orthorhombic Mn$_2$PtPdNi$_4$ intermetallic (#25) was studied in DFT-PBEsol, where its average volume per atom equals 12 A^3/atom.
Within HSE03, rhombohedral ordered ScAs$_{0.5}$Sb$_{0.5}$ (#166) (remark: doubtful: it includes the strain energy of another functional's geometry) is found to have a ΔE relative to P63/mmc of 12.61 meV/atom.
In experiments on Cs2PoI6 (Fm-3m), the volume is 45.52 Å³/atom (diffraction). Within optB88-vdW, Cs2PoI6 (Fm-3m) is found to have an average volume per atom of 48 A^3/atom.
Within DFT-r2SCAN, tetragonal Ni$_2$B (nickel boride) (#140) is found to have a density of states N(E) averaged over approximately E$_F$ ± 0.2 eV of 0.580 states/eV per atom.
Within ADP (force field), bcc Nb (+1.6% equibiaxial strain in (110)) is found to have a strain energy of 6.147 meV/atom and an average in-plane stress (tensile positive) of 3.377 GPa.
Within DFT-PBEsol, tetragonal CaNiSn intermetallic (#129) is found to have an average volume per atom of 22 A^3/atom.
tetragonal Na$_2$SnBrI$_3$ (#107) (P = 3 GPa) was studied in DFT-HSE06, where its relative volume change equals -15.39 %.
Pb2SeTe (R-3m) was studied in DFT-HSE06, where its average volume per atom equals 32 A^3/atom.
tetragonal WRuCu intermetallic (#107) was studied in MACE-MPA-0 (machine-learned potential), where its average volume per atom equals 14 A^3/atom.
Experimentally, TaC (Fm-3m) has a shear modulus of 216 GPa (room-temperature experiment of Brown et al. 1966), a Young's modulus of 560 GPa, a C11 of 550 GPa (B1, single crystal, neutron data), a C12 of 150 GPa (B1, single crystal, neutron data), a C44 of 153 GPa (B1, single crystal, ultrasonics) and a Poisson's ratio of 0.24 (298 K). Within PET-MAD-S 1.6 (machine-learned potential), rocksalt TaC is found to have an isotropic shear modulus μ (Hill approximation) of 140.9 GPa, a Young's modulus E in the Hill approximation of 357.1 GPa, a stiffness matrix element C11 of 619.8 GPa, a stiffness matrix element C12 of 73.62 GPa, a stiffness matrix element C44 of 87.42 GPa and a Poisson's ratio (Voigt–Reuss–Hill average) of 0.267.
Within mBEEF, BaSrFeSbO6 (F-43m) is found to have an average volume per atom of 13 A^3/atom.
Al2CrTeO8 (Cmmm) was studied in DFT-PBEsol, where its total magnetic moment per atom equals 0.2 μ_B/atom.
orthorhombic ZnCu$_2$O$_3$ (zinc copper oxide) (#65) was studied in DFT-r2SCAN, where its mass density equals 6.458 g/cm³, its average nearest-neighbor distance equals 1.931 Å, its unit-cell edge length a equals 3.898 Å, its lattice parameter b equals 10.90 Å, its lattice parameter c equals 2.911 Å and its average nearest-neighbor distance at the 8-coordinate Zn site equals 2.329 Å.
Within PET-OMat-S (machine-learned potential), cubic MnCo$_2$Al intermetallic (#221) is found to have an average volume per atom of 12 A^3/atom.
rhombohedral CaPbC$_2$O$_6$ (#148) was studied in DFT-PBEsol, where its average volume per atom equals 13 A^3/atom.
monoclinic Ir$_8$Ni$_3$ intermetallic (#12) (P = 7.5 GPa) was studied in PET-MAD-S 1.6 (machine-learned potential), where its average volume per atom equals 13 A^3/atom.